First-principles data

Crystal & Symmetry & System & experiment & Method & Result \\
\hline
YScN$_2$ & Pmm2 & C$_{N}$ center (site 6 of 8), 1 in every 16 substituted & - & r2SCAN & a-axis lattice constant 4.738 Å; unit cell dimension b 4.709 Å; unit-cell parameter c 9.479 Å; average of the 6 shortest interatomic distances from the doping site 2.383 Å; relative variation of the volume per atom 0.708 % \\
wolframite-type InVO4 & P2/c & - & - & r2SCAN & a-axis lattice constant 4.745 Å; unit cell dimension b 5.635 Å; unit-cell parameter c 4.952 Å \\
Ba3NiO4 & R-3c & Se substituting for O (next to 6 Ba), 1 in 16 & - & r2SCAN & a-axis lattice constant 8.030 Å; unit-cell parameter c 16.73 Å; average of the 6 shortest interatomic distances from the doping site 3.034 Å; relative variation of the volume per atom 5.600 % \\
Al$_7$P$_6$Sb & R3 & - & - & r2SCAN & a-axis lattice constant 10.42 Å; unit-cell parameter c 9.652 Å \\
BaPdSi$_3$ & I4mm & - & a = 4.396 Å (X-ray powder diffraction) & r2SCAN & a-axis lattice constant 4.408 Å; unit-cell parameter c 10.27 Å; volumetric mass density 5.462 g/cm³; average nearest-neighbor distance 2.661 Å; minimum nearest-neighbour distance 2.465 Å \\
tetragonal PbTiO3 & P4mm & Rh substituting for Pb, 1 in 8 & - & r2SCAN & a-axis lattice constant 3.887 Å; unit-cell parameter c 4.313 Å; relative variation of the volume per atom -0.015 % \\
K$_2$TeBr$_4$I$_2$ & C2/m & - & - & HSE06 & a-axis lattice constant 13.68 Å; unit cell dimension b 7.798 Å; unit-cell parameter c 8.021 Å; volumetric mass density 3.643 g/cm³; average nearest-neighbor distance 2.920 Å; average nearest-neighbor distance around K (CN = 5) 3.480 Å \\
MgBeSi$_2$P$_4$ & I$\bar{4}$ & Sb$_{Si}$ center (site 2 of 2), 1 in every 10 substituted & - & r2SCAN & a-axis lattice constant 5.404 Å; unit-cell parameter c 10.47 Å; average of the 4 shortest interatomic distances from the doping site 2.592 Å; relative variation of the volume per atom 2.103 % \\